DFT results

According to PET-OMat-S (machine-learned potential), TiTaNiAl9 (Fmm2, #42) (remark: without LO-TO splitting) has a maximum zone-center phonon frequency (no LO-TO splitting) of 376 cm^-1.

At the DFT-PBEsol level, zinc-blende ZnS (F-43m, #216) ((001) plane strained biaxially by +1.6%) (remark: without LO-TO splitting) shows a maximum zone-center phonon frequency (no LO-TO splitting) of 275 cm^-1. As measured, unstrained ZnS (F-43m) has a highest zone-centre phonon of 278 cm⁻¹ (at 16 K, by Raman scattering).

At the rigid-ion Morse (force field) level, SrNiSi2O6 (C2/c, #15) (remark: without LO-TO splitting) shows a maximum zone-center phonon frequency (no LO-TO splitting) of 959 cm^-1.

According to PET-OMat-S (machine-learned potential), TaNbW2C4 (P2/m) (remark: without LO-TO splitting) has a maximum zone-center phonon frequency (no LO-TO splitting) of 666 cm^-1.